With DFT (PBEsol), we obtain for RuCu (I4_1/amd, #141) a resistivity at 300 K of 22.7 μΩ cm.

Calculations on MgZrNi2 (Amm2, #38) with vdW-DF3-opt1 (remark: doubtful) yield a mean Fermi velocity of 2.976 10⁵ m/s.

With PET-OMat-S (machine-learned potential), we obtain for Cu3BiS2Te2 (Cmm2) a lowest optical phonon at the zone centre (negative if imaginary) of -46.93 cm⁻¹.

As measured, unstrained CrB2 (hexagonal C32 (AlB2-type), P6/mmm) has an ordered moment of 0.5 μB (single crystal, for Cr, neutron scattering). With DFT-LDA, we obtain for AlB2-type CrB2 (P6/mmm) (+0.75% biaxial strain in the (11-20) plane) a density of states within about 0.2 eV of the Fermi level of 0.854 states/eV per atom, a mean Fermi velocity of 2.631 10⁵ m/s, a spin polarisation near the Fermi level of 46.95 % and a largest spin moment on one atom of 0.842 μB.

Calculations on ZrOsGa (P-62m, #189) with BEEF-vdW yield a formation energy of -0.53 eV/atom.

Calculations on LuHI (R-3m, #166) with BEEF-vdW yield a volume of 23.3 Å³/atom.

Calculations on Ta3Mn3Ir3Al2Tl (Imm2, #44) with PET-OMat-S (machine-learned potential) yield a volume of 14.9 Å³/atom.

Calculations on FeCo2In2Ga2 (Fmmm, #69) with DFT (r2SCAN) (remark: doubtful: two programs disagree under PBEsol) yield a density of states within about 0.4 eV of the Fermi level of 0.440 states/eV per atom and a largest spin moment on one atom of 2.346 μB.

With HISS, we obtain for InAl3As4 (Pmm2) a calculated band gap of 2.25 eV.

With rVV10, we obtain for SnGe4Se4Te (R3m) a calculated smallest direct gap of 0.536 eV.

Calculations on AlAu3 (Pm-3m) with EAM (force field) yield a volume of 17.0 Å³/atom.

Calculations on CsAcSSe (R3m, #160) with AM05 yield a formation energy of -1.77 eV/atom.

Calculations on Ru4NiAu (P4/mmm, #123) with MACE-MPA-0 (machine-learned potential) yield a volume of 14.2 Å³/atom.

Calculations on Mg2CdZnTe4 (I-4, #82) with DFT (PBEsol) yield a bulk modulus of 40 GPa.

With DFT (r2SCAN), we obtain for CsCaCO3F (P-6m2, #187) a static dielectric constant of 8.8.

With PET-OMAD-S (machine-learned potential), we obtain for Ga3PSb2 (P3m1, #156) a volume of 25.5 Å³/atom.